Simulation summary

Within HSE06+D3, InAlCl6 (space group C2) (+0.5% uniaxial strain along [100]) is found to have a unit-cell edge length a of 6.256 angstrom, a lattice constant b of 10.76 angstrom, a lattice parameter c of 6.393 angstrom, a ρ_calc of 2.892 g cm⁻³, an average distance from each atom to its closest neighbor of 2.354 angstrom and a minimum first-shell coordination distance d_min of Al of 2.330 angstrom.
Cu4In2Al2S6TeSe (space group P1) (under an applied pressure of 2 GPa) was studied in r2SCAN0, where its calculated minimum direct band gap equals 2.875 eV.
SbGa4NAs4 (space group R3m) was studied in WC, where its average DOS within approximately ±0.2 eV of the Fermi level equals 0.028 states/eV per atom.
Within EAM (force field), L10 titanium aluminide is found to have a bulk modulus B of 70 GPa. In experiments on TiAl (γ, P4/mmm), the bulk modulus is 110 GPa (298 K).
Within DFT-r2SCAN, TaMoCo5Pt (space group C2) is found to have a magnetic moment per atom of 0.5 μB per atom.
Au5Ga3 (space group P4/mmm) (on the lattice of Au5Al3) was studied in r2SCAN-L, where its average DOS within approximately ±0.2 eV of the Fermi level equals 0.287 states/eV per atom.
Within DFT (LDA), CaCu3O4 (space group Pm-3n) is found to have an average DOS within approximately ±0.4 eV of the Fermi level of 0.388 states/eV per atom.
Within SCAN, NaGeBiTe3 (space group P3m1) (+2% axial strain in the [0001] direction) is found to have a calculated minimum direct band gap of 1.214 eV.
Zr2FeIn3 (space group P63/mmc) (on the lattice of Zr2FeAl3) was studied in MACE-MPA-0 (machine-learned potential), where its C44 equals 112.2 GPa, its ν (Hill average) equals 0.325, its isotropic aggregate VP equals 6.270 km s⁻¹, its shear sound speed (polycrystalline) equals 3.193 km s⁻¹ and its Debye temperature from elastic wave velocities equals 418.1 K.
Within DFT (LDA), ZrTiSe2Te2 (space group P3m1) (under an applied pressure of 1.5 GPa) is found to have a calculated VBM–CBM gap of 0.0 eV.
Within PET-OMat-S (machine-learned potential), Al2B3As3Sb2 (space group Imm2) (+2% axial strain in the [010] direction) is found to have a strain energy per atom of 2.949 meV/atom and a stress along the uniaxial loading direction (positive for tension) of 2.414 GPa.
CuLaOTe (space group P4/nmm) was studied in DFT-HSE06, where its calculated minimum direct band gap equals 2.245 eV. In the lab, CuLaOTe (P4/nmm) shows a band gap of 2.4 eV (powder, optical measurement).
Co2Pt2Cu3 (space group C2/m) (-0.75% biaxial strain in the (001) plane) was studied in DFT-PBEsol, where its unit-cell edge length a equals 10.84 angstrom, its lattice constant b equals 2.634 angstrom, its lattice parameter c equals 6.413 angstrom, its ρ_calc equals 13.50 g cm⁻³, its average distance from each atom to its closest neighbor equals 2.508 angstrom and its minimum first-shell coordination distance d_min of Cu equals 2.506 angstrom.
Within AM05, TaCo2Al5 (space group I4/mmm) (remark: doubtful: it includes the strain energy of another functional's geometry) is found to have a formation energy of -0.5 eV per atom.
ScPd6Sb (space group P4/mmm) was studied in SevenNet-l3i5 (machine-learned potential), where its C44 equals 59.21 GPa, its ν (Hill average) equals 0.377, its isotropic aggregate VP equals 4.562 km s⁻¹, its shear sound speed (polycrystalline) equals 2.025 km s⁻¹ and its Debye temperature from elastic wave velocities equals 267.5 K.
Within HSE06+D3, α-antimony telluride (under +3.38% shear between [1-100] and [0001]) is found to have a calculated VBM–CBM gap of 0.4 eV. Experiment gives unstrained Sb2Te3 (R-3m) a band gap of 0.3 eV (300 K).